Simulation summary

| crystal | space group | case | experiment | functional | remark | result |
|---|---|---|---|---|---|---|
| Bi₂CuO₄ (copper bismuthate) | I4/mmm | (100) surface plane, 3.9 Å thick layer | - | LDA | doubtful: it includes the strain energy of another functional's geometry | γ_surf 0.99 J m-2 |
| W₃V₂N₅ | P6̄m2 | neutral vanadium monovacancy (v_V), supercell of 40 atoms | - | r²SCAN | - | mean density of states in a window of roughly ±0.4 eV centred on E_F 0.420 states/eV per atom |
| InPt₂Ba₂(010) slab | C2/c | 12.4 Å thick layer | - | BEEF-vdW | - | workfunction 2.94 eV |
| Al₂MnV(110) slab | F4̄3m | 4.1 Å thick layer | - | r²SCAN | doubtful | mean NN distance 2.595 Å; height difference between the highest and lowest nuclei in the film 3.099 Å; minimum interatomic distance 2.554 Å |
| WMoIrRh | Pmmm | - | - | PBEsol | - | mean density of states in a window of roughly ±0.4 eV centred on E_F 0.567 states/eV per atom |
| AlB2-type scandium diboride(101̄1) slab | - | 8.5 Å thick layer | - | HSE06 | - | mean density of states in a window of roughly ±0.2 eV centred on E_F 0.206 states/eV per atom |
| AgY₄SeS₂ | P2/m | neutral silver on the selenium site (Ag_Se), supercell of 32 atoms | - | LDA | - | mean density of states in a window of roughly ±0.4 eV centred on E_F 0.550 states/eV per atom |
| Hf₂Ti₃C₂N₃ | R3̄m | hafnium-site tin (Sn_Hf), sublattice concentration 1/8 | - | r²SCAN | doubtful | substitutional energy 6.33 eV |
| Ni₂Pt₂Co₃Fe₃ | P4mm | - | - | HSE06 | doubtful: it includes the strain energy of another functional's geometry | formation energy per atom -0.34 eV atom⁻¹ |
| GaRhFeZr | F4̄3m | neutral zirconium on the gallium site (Zr_Ga), 32-site supercell, all Δμ = 0 relative to the elemental phases | - | PBEsol | - | E_form 1.09 eV |
| Y2PdCu3Ga4 | P-4m2 | neutral Ga vacancy (site 3 of 3), 30-atom cell | - | r²SCAN | - | mean density of states in a window of roughly ±0.4 eV centred on E_F 0.466 states/eV per atom |
| Bi₂Ca₃NaH(100) slab | Immm | 4.6 Å thick layer | - | r²SCAN | - | γ_surf 0.66 J m-2 |
| FeNb₂B₂ | P4/mbm | iron-site nickel (Ni_Fe), sublattice concentration 1/6 | - | r²SCAN | - | mean density of states in a window of roughly ±0.4 eV centred on E_F 0.392 states/eV per atom; spin polarization ratio near the Fermi energy 6.65 %; total magnetization of the cell 10.51 μB; highest spin moment of any atom 2.320 μB |
| SnZn₃Ca₄(101̄0) slab | R3̄m | 6.0 Å thick layer | - | r²SCAN | - | mean density of states in a window of roughly ±0.2 eV centred on E_F 0.520 states/eV per atom |
| TaCuAg₂Te₄ | P4̄2m | copper-site cadmium (Cd_Cu), sublattice concentration 1/4 | - | PBEsol | - | substitutional energy 1.06 eV |
| gamma-titanium aluminide | P4/mmm | aluminum-site arsenic (As_Al), 12.5% As-doped | - | HSE12 | - | mean density of states in a window of roughly ±0.4 eV centred on E_F 0.431 states/eV per atom |
| LiO (lithium peroxide) | Pnma | - | LiO (P63/mmc): volume = 8.37 Å³/atom (diffraction) | SevenNet-l3i5 (machine-learned potential) | - | V/N 8.6 Å3/atom |
| ordered CaMg₁.₅Zn₀.₅ | P6₃/mmc | - | - | OFR2 | - | mean density of states in a window of roughly ±0.4 eV centred on E_F 0.588 states/eV per atom |
| ZnNiIrNb | I4̄m2 | nickel-site cobalt (Co_Ni), sublattice concentration 1/8 | - | HSE06 | doubtful: the average over energy may be far from the value at the Fermi level itself, and can even change the other way | mean density of states in a window of roughly ±0.4 eV centred on E_F 0.223 states/eV per atom |
| CsMgI₃ (cesium magnesium iodide) | P6₃/mmc | (101̄0) surface plane, 7.0 Å thick layer | - | LDA | - | electron affinity 2.07 eV |
| Al₅CuMn₄ | P4/mmm | neutral copper monovacancy (V_Cu), 40-site supercell, all Δμ = 0 relative to the elemental phases | - | PET-OMat-S (machine-learned potential) | - | E_form 0.72 eV |
| AuLaSrGe | F4̄3m | germanium-site antimony (Sb_Ge), sublattice concentration 1/8 | - | SG4 | - | mean density of states in a window of roughly ±0.4 eV centred on E_F 0.504 states/eV per atom |
| MnSi2 | I4/mmm | - | - | OFR2 | - | mean density of states in a window of roughly ±0.2 eV centred on E_F 0.242 states/eV per atom; average v_F 4.537 10⁵ m/s; spin polarization ratio near the Fermi energy 76.79 %; highest spin moment of any atom 1.057 μB |
| IrTi₃O(110) slab | Cmcm | 5.7 Å thick layer | - | HSE12s | doubtful: it includes the strain energy of another functional's geometry | γ_surf 2.08 J m-2 |
| Pt2Si | I4/mmm | Sn substituting for Pt, 1 in 16 | - | MS0 | - | mean density of states in a window of roughly ±0.4 eV centred on E_F 0.331 states/eV per atom |
| Pd₂Pt₄V(110) slab | C2/m | 10.5 Å thick layer | - | rev-vdW-DF2 | doubtful: it includes the strain energy of another functional's geometry | γ_surf 2.27 J m-2 |
| Al₄PtSi | R3̄m | neutral platinum monovacancy (V_Pt), supercell of 24 atoms | - | r²SCAN | - | average outward breathing displacement of the defect's nearest neighbours -0.163 Å; displacement d_max of the most displaced host atom 0.756 Å |
| Fe₂CsSb₂ | I4/mmm | - | - | AM05 | doubtful: the cells may differ in a second way, such as a distortion that only some of them made, so their differences needn't come from the stated change | mean density of states in a window of roughly ±0.4 eV centred on E_F 0.620 states/eV per atom; spin polarization ratio near the Fermi energy 14.29 %; highest spin moment of any atom 1.939 μB |
| Mn₂PrGe₂(100) slab | I4/mmm | 3.9 Å thick layer | - | PBEsol | doubtful | mean density of states in a window of roughly ±0.2 eV centred on E_F 1.940 states/eV per atom; spin polarization ratio near the Fermi energy 61.32 % |
| Rh₃Ta(0001) slab | P6₃/mmc | 19.9 Å thick layer | - | HSE06 | doubtful: it includes the strain energy of another functional's geometry | γ_surf 2.69 J m-2 |
| VMoTe₄ | P3̄m1 | neutral molybdenum on the tellurium site (Mo_Te) (site 3 of 4), supercell of 36 atoms | - | PBEsol+DMFT | - | largest long-lived d-shell local moment in the paramagnetic state 0.851 μB; max. instantaneous d moment 2.059 μB |
| RhIr₃Si₄ | Pm | neutral iridium self-interstitial (Irᵢ), supercell of 32 atoms | - | MS-B86bl | doubtful: a label or description may not fit the structure that was computed | mean density of states in a window of roughly ±0.4 eV centred on E_F 0.333 states/eV per atom |